Simulation summary

According to r²SCAN+rVV10, osmium germanide (Os2Ge3) (space group P-4c2) has an average volume per atom of 15 A^3/atom. In experiments on it, the volume is 15.02 Å³/atom (diffraction).
At the HSE06 level, rhodium tin sulfide (RhSnS) (space group P2_1/c) shows a calculated minimum direct energy gap of 0.90 eV and a calculated E_g (with SOC) of 0.55 eV.
At the r²SCAN+rVV10 level, Br1 Eu1 Ge1 (space group P-3m1) shows a bulk modulus B of 27 GPa.
According to r²SCAN, against HSE06's band edges, Mg_i in aluminum tantalum oxide (AlTaO4) (space group C2/m) has a depth of the deepest CTL from the closest band edge of 1.31 eV.
According to r²SCAN, iron nickel silicide (Fe3NiSi) (space group R3m) has a magnetic moment of 1.6 μB per atom.
At the r²SCAN level, He_i in B2 Fe5 Ge1 (space group I4/mcm) shows an interstitial helium binding energy of -3.36 eV, a change in cell volume induced by one extra helium atom of 8.2 Å³ and a change in total magnetization of the cell upon insertion of one He atom of 0.17 μ_B.
At the r²SCAN+rVV10 level, Hf1 O5 Te1 (space group Cc) shows a D_calc of 7.84 g/cm³, an energy relative to competing phases of 82 meV/atom and a cohesive energy E_c of 5.51 eV per atom.
According to r²SCAN+rVV10, the (130) surface of AgCdGaTe3 (space group C2221) has an E_vac − E_VBM of 5.3 eV.
At the r²SCAN level, yttrium chromium oxide (Y2Cr2O7) (space group Fd-3m) shows a max. atomic moment of 1.78 μ_B, a saturation magnetic polarisation J_s of 0.38 T, an absolute DOS spin polarization at E_F of 100 % and an energy advantage of parallel spin alignment over the best alternative arrangement of 38.9 meV per magnetic atom.
At the r²SCAN+rVV10 level, a (01-13)-oriented hexagonal Sb2Te surface (space group P-3m1) shows a surface energy of 0.5 J/m².
According to r²SCAN, the (10-17) surface of Sr2La2O5 (space group R-3m) (remark: with the H2O split) has a ΔE_ads of H2O of -1.58 eV.
According to HSE06, Gd1 H1 S2 (space group P2_1/c) has a calculated minimum direct energy gap of 3.31 eV.
At the r²SCAN level, neutral Va_S in ordered ScTe0.5S0.5 (space group R3m) (μ_S at the S-rich limit) shows a formation energy E_f of 5.0 eV.
According to r²SCAN, the Pd-Au-Bi compound Pd3Au2Bi (space group P4/mmm) has an average volume per atom of 18 A^3/atom.
At the r²SCAN+rVV10 level, Pd3S2 (space group R32) shows an average volume per atom of 17 A^3/atom.
At the r²SCAN level, the Cr-Rh compound CrRh5 (space group Cmmm) shows a magnetic moment of 0.2 μB per atom.
At the r²SCAN level, the W-Cr compound WCr (space group Cmmm) shows a magnetic moment of 0.0 μB per atom.
At the r²SCAN level, the (104) surface of La2IrPd3Ge4 (space group P4mm) shows a surface energy of 1.3 J/m².
According to r²SCAN+rVV10, neutral Va_Ge in Ag1 Ge3 Te4 (space group Pm-3m) has a total magnetic moment difference (cell with one vacancy minus perfect cell) of 0.00 μ_B.
According to r²SCAN+rVV10, a (001)-oriented Ge1 Te3 Y1 surface (space group P2_1/m) has a surface energy of 0.2 J/m².
According to HSE06 with independent particles, at long wavelengths, ilmenite-type CuVO3 (space group R-3) (wavelength: 480) has a n(0) (HSE06, IPA) of 3.32 and a HSE06 independent-particle birefringence in the long-wavelength limit of 0.275.
At the r²SCAN level, the (11-22) face of Ti-Sn compound Ti5Sn4 (space group P6_3/mcm) shows a WF of 4.2 eV.
At the r²SCAN+rVV10 level, the (100) face of potassium mercury tin selenide (K2HgSnSe4) (space group I-42m) shows a surface energy of 0.3 J/m².
At the HSE06 level, Ho5CuS4 (space group C2/m) (remark: 4f levels left out) shows a calculated band gap of 0.0 eV.
According to r²SCAN, a (110)-oriented chalcopyrite MgSiP2 surface (space group I-42d) has an E_vac − E_VBM of 5.6 eV.
At the DD-r²SCANH with spin-orbit coupling level, AlSb (space group F-43m) shows a calculated band gap of 1.7 eV. Experimentally, it has a band gap of 1.65 eV (zincblende).
At the r²SCAN+rVV10 level, a (0001)-oriented As2 Ge3 Se6 surface (space group R-3m) (remark: the crystal distorts in a learned potential) shows a semilocal EA of 4.44 eV and a semilocal ionization energy of 4.84 eV.
According to r²SCAN, Ba3 P6 Si4 (space group P2_1/m) has an E_form of -0.8 eV per atom.
At the r²SCAN level, O48 Pm16 Se7 Te1 (space group P-1) (remark: 4f moments left out) shows a magnetic moment of 0.0 μB per atom.
According to r²SCAN, the Ta-V-Ir compound Ta2VIr (space group Fm-3m) has a shear modulus of elasticity of 99 GPa and an E of 263 GPa.
At the band alignment in G0W0 (on r²SCAN's bands) level, the (01-11) surface of Cs3ScV2O8 (space group P-3m1) (remark: a learned potential puts a cut that couldn't be used 0.10 J/m² lower) shows an IP (G0W0, most stable surface) of 6.38 eV and an electron affinity χ of the lowest-energy surface from G_0W_0 of 0.85 eV.
According to RPBE, a (100)-oriented Cu1 Se1 Te1 surface (space group P2_13) has a surface energy of 0.0 J/m².